First-principles data

When LiO4V2 in Imma is calculated with r²SCAN+U, the total magnetic moment per atom is 0.43 μ_B/atom.

We ran r²SCAN on Li5Cd4Al2VS12 in P2 and found that its total magnetic moment per atom is 0.00 μ_B/atom.

We ran r²SCAN on Ge2Mo3 in C2/m and found that its total magnetic moment per atom is 0.00 μ_B/atom.

We ran r²SCAN+rVV10 on PbSnSr in P2/m and found that its total magnetic moment per atom is 0.00 μ_B/atom.

We ran r²SCAN on F2K2O5SrTc2 in P4/nmm and found that its total magnetic moment per atom is 0.00 μ_B/atom.

We ran r²SCAN on P4ScY3 in R-3m and found that its total magnetic moment per atom is 0.00 μ_B/atom.

We ran r²SCAN+U on calcite-type CMnO3 and found that its total magnetic moment per atom is 0.00 μ_B/atom.

When Bi5Ge2 in Pmna is calculated with r²SCAN+rVV10, the total magnetic moment per atom is 0.00 μ_B/atom.

When Ir5Sc2Ta3 in P21/m is calculated with r²SCAN, the total magnetic moment per atom is 0.00 μ_B/atom.

We ran r²SCAN+U on O48Sr16Tc7Ti9 in Fm-3m and found that its total magnetic moment per atom is 0.04 μ_B/atom.

We ran GGA-PBEsol on MnFeAl2 in I4/mmm (remark: the magnetic order is undecided) and found that its total magnetic moment per atom is 0.00 μ_B/atom. In the lab, MnFeAl2 (alloy, Pm-3m) shows a saturation moment per atom of 0.44 μB (2 K, SQUID).

When ScIrSi in Pnma is calculated with r²SCAN, the total magnetic moment per atom is 0.00 μ_B/atom.

We ran r²SCAN+U on CuF5Mo in P-1 and found that its total magnetic moment per atom is 0.29 μ_B/atom.

When BBiNi in P21/m is calculated with r²SCAN+rVV10, the total magnetic moment per atom is 0.00 μ_B/atom.

We ran r²SCAN+rVV10 on GeNbO4 in C2/m and found that its total magnetic moment per atom is 0.00 μ_B/atom.

We ran r²SCAN+rVV10 on Bi3Pd3Y in P4/nmm and found that its total magnetic moment per atom is 0.00 μ_B/atom.

We ran r²SCAN on Cs2H8Ru in C2/c and found that its total magnetic moment per atom is 0.00 μ_B/atom.

When O5P2 in C2/m is calculated with r²SCAN+rVV10, the total magnetic moment per atom is 0.00 μ_B/atom.

When tetragonal Mn2RhSn is calculated with r²SCAN, the total magnetic moment per atom is 0.00 μ_B/atom. In experiments on it, the saturation moment per atom is 0.4925 μB (inverse tetragonal Heusler, 1.8 K, SQUID magnetometry).

When Mo2O4Zn in Fd-3m is calculated with r²SCAN+U, the total magnetic moment per atom is 0.00 μ_B/atom.

We ran r²SCAN on CuO6Sc3 in R-3 and found that its total magnetic moment per atom is 0.00 μ_B/atom.

When AlBiK in P21/c is calculated with r²SCAN, the total magnetic moment per atom is 0.00 μ_B/atom.

We ran r²SCAN on Cd2H4MnO8Rb in P-1 and found that its total magnetic moment per atom is 0.00 μ_B/atom.

We ran r²SCAN+rVV10 on SeTeZn2 in P-4m2 and found that its total magnetic moment per atom is 0.00 μ_B/atom.